First-principles data

tetragonal FeKI4 [P4/nbm]; DFT (r2SCAN); V/N 43.6 Å³/atom
tetragonal Zn8Cs3Sb4As4 [P4/mmm]; r2SCAN+rVV10; V/N 28.3 Å³/atom
CdClF [Imma]; DFT (r2SCAN); V/N 21.4 Å³/atom
rhombohedral MgCa3Li [R-3m]; r2SCAN+rVV10; V/N 34.0 Å³/atom
cubic potassium hexafluoroarsenate(V) [Fm-3m]; PBE0; V/N 21.4 Å³/atom; vs measured: KAsF6 (R-3): volume 14.17 Å³/atom (291 K, diffraction)
orthorhombic Al2NiMg [Cmcm]; DFT-PBE; V/N 15.9 Å³/atom
rhombohedral perovskite AlBiO3; r2SCAN+U; V/N 11.1 Å³/atom
Cu3Ge [Fm-3m]; DFT (r2SCAN); V/N 12.4 Å³/atom
orthorhombic La2CsI5 [Cmcm]; HSE06+D3; V/N 40.7 Å³/atom
tetragonal Pt2GdB2C [I4/mmm]; DFT (r2SCAN); V/N 12.9 Å³/atom
orthorhombic KB5O10H4 [Aea2]; r2SCAN+rVV10; V/N 13.3 Å³/atom; vs measured: KB5O10H4 (P21/c): volume 10.09 Å³/atom (293 K, diffraction)
cubic SnIrNb [F-43m]; DFT-PBE; V/N 20.2 Å³/atom
hexagonal TaBa3Te5 [P-62m]; r2SCAN+rVV10; V/N 33.2 Å³/atom
orthorhombic NaKF2 [Pnma]; DFT (r2SCAN); V/N 15.7 Å³/atom
tetragonal Ir4Ni4TaSi [P-4m2]; DFT (r2SCAN); V/N 12.6 Å³/atom
monoclinic LuBr2Cl [C2/m]; HSE06+D3; V/N 31.0 Å³/atom
orthorhombic Fe2CoS4 [Pban]; DFT (r2SCAN); V/N 21.1 Å³/atom
trigonal Al4Ni4GeSi [P3m1]; DFT (r2SCAN); V/N 13.2 Å³/atom
monoclinic cobalt(II) tantalate [C2/c]; r2SCAN+U; V/N 11.8 Å³/atom; vs measured: CoTa2O6 (P42/mnm): volume 11.43 Å³/atom (diffraction)
monoclinic RuTb2Ge2 [C2/m]; DFT-PBE; V/N 21.0 Å³/atom; vs measured: volume 20.61 Å³/atom (diffraction)
monoclinic Ir2Ca2AsP [P2_1]; DFT (r2SCAN); V/N 20.7 Å³/atom
hexagonal Ru3LuGe2 [P6/mmm]; DFT (r2SCAN); V/N 16.6 Å³/atom
Rh4Cu2P3 [P-3m1]; DFT (r2SCAN); V/N 13.7 Å³/atom
monoclinic bismuth sulphide [P2_1/m]; DFT (r2SCAN); V/N 26.7 Å³/atom; vs measured: Bi2S3 (Pnma): volume 25.11 Å³/atom (diffraction)
tetragonal MnRb2ClF4 [P4/mmm]; r2SCAN+U; V/N 24.6 Å³/atom
orthorhombic lithium metaborate [Cmc2_1]; DFT (r2SCAN); V/N 9.5 Å³/atom; vs measured: LiBO2 (P21/c): volume 9.26 Å³/atom (diffraction)
tetragonal Sn2In2La [P4/m]; DFT-PBE; V/N 27.9 Å³/atom
monoclinic YLuF6 [P2_1/m]; DFT (r2SCAN); V/N 11.7 Å³/atom
trigonal LaBaKI6 [P-31c]; DFT (r2SCAN); V/N 52.3 Å³/atom
trigonal Ru2LuC2 [P-3m1]; DFT (r2SCAN); V/N 12.5 Å³/atom
tetragonal Mn3CdS4 [I-42m]; DFT (r2SCAN); V/N 22.3 Å³/atom
monoclinic N2H4S6Cl8 [C2]; r2SCAN+D4; V/N 22.6 Å³/atom